Computed values

Experimentally, Sc2Co (I4/mcm) has a volume of 19.04 Å³/atom (diffraction).
Task: estimate the DFT-r2SCAN result for Sc2Co (space group I4/mcm).
Answer: average volume per atom 18.7 Å3/atom

Task: estimate the r2SCANh result for trigonal SrAs2O6 (space group P-31m).
Answer: formation enthalpy -1.94 eV/atom